First-principles data

According to DFT (PBEsol), HfNb2TiO8 [Pm] (-2.4% uniaxial strain along [100]) has a mean atomic volume of 11 A^3/atom.
According to DFT (r2SCAN), Sr3Hf2ZrO9 [P4/mmm] has a m$_e$* of 0.53 m_e.
At the MACE-MPA-0 (machine-learned potential) level, Ti3Co2Al2 [C2/m] (-0.75% biaxial strain in the (001) plane) shows a mean atomic volume of 14 A^3/atom.
At the MACE-MPA-0 (machine-learned potential) level, GaZn$_2$Si [Fm$\bar{3}$m] (at a pressure of 12 GPa) shows a mean atomic volume of 15 A^3/atom.
According to PBEsol+D3(BJ), AlBPSb [R3m] (remark: without LO-TO splitting) has a highest-frequency Γ mode without LO–TO splitting of 700 1/cm.
At the DFT-LDA level, Ge$_2$SbGaTe$_5$ [P3m1] ((0001) biaxial strain, ε = -1.5%) shows a mean atomic volume of 26 A^3/atom.
Experiment gives NbN (P63/mmc) a volume of 10.55 Å³/atom (diffraction). At the DFT (r2SCAN) level, δ′-NbN [P6$_3$/mmc] shows a mean atomic volume of 11 A^3/atom.
According to RPBE, Fe6TeSe5 [R3] (at 4 GPa) has a highest spin moment of any atom of 2.669 μ_B.
According to DFT (PBEsol), NiPtGeSi [Pmn2$_1$] (under uniaxial strain of -1.6% in the [001] direction) has a DOS near E$_F$ (about ±0.2 eV) of 0.261 states/eV per atom, a strain energy E$_s$ of 1.888 meV/atom and a uniaxial stress (+ tensile, − compressive) of -2.543 GPa.
According to CHGNet 0.3.0 (machine-learned potential), ordered In$_{0.75}$Al$_{0.25}$P [Cm] (under uniaxial strain of -1.6% in the [001] direction) has a strain energy E$_s$ of 0.563 meV/atom and a uniaxial stress (+ tensile, − compressive) of -0.485 GPa.
According to PET-OMat-S (machine-learned potential), ordered Hf$_{0.5}$Ti$_{0.5}$N [P$\bar{6}$m2] has a B$_0$ of 243 GPa.
According to hybrid DFT (HSE06), MgCd3Te4 [Cc] has a calculated energy band gap of 2.0 eV.